[PET-OMat-S (machine-learned potential)] SiGe5N8 (space group Cc), neutral Ge vacancy (site 3 of 5), 28-atom cell, from the pure elements: formation energy = 8.87 eV
[PBEsol] 3C-silicon carbide: volume = 10.4 Å³ per atom [measured: volume 10.35 Å³/atom (diffraction)]